DFT results

HSE06 gives GaAg5Sr (I-4m2) a calculated band gap of 0.00 eV.

LDA predicts that Ta3Ge2Si4 (C222) has a calculated band gap of 0.00 eV.

LDA gives ReK2RbO4 (I-4) (+1.6% biaxial strain in the (001) plane) a calculated band gap of 1.96 eV.

HSE12s predicts that Al3InN2As2 (P3m1) (+1.2% shear strain between [1-100] and [11-20]) has a calculated band gap of 0.00 eV.

HSE06 predicts that Al4GaN2P3 (I-4m2) (-1.6% biaxial strain in the (001) plane) has a calculated band gap of 0.39 eV.

LDA gives ZnCuBaAs2 (I-4m2) a calculated band gap of 0.00 eV.

HSE06 predicts that InAl2N3 (P3m1) has a calculated band gap of 2.32 eV.

evGW@r2SCAN gives chalcopyrite CuBS2 a calculated band gap of 2.66 eV. When CuBS2 (I-42d) is measured, the optical gap is 3.61 eV (at an unstated temperature, by diffuse reflectance, on a powder).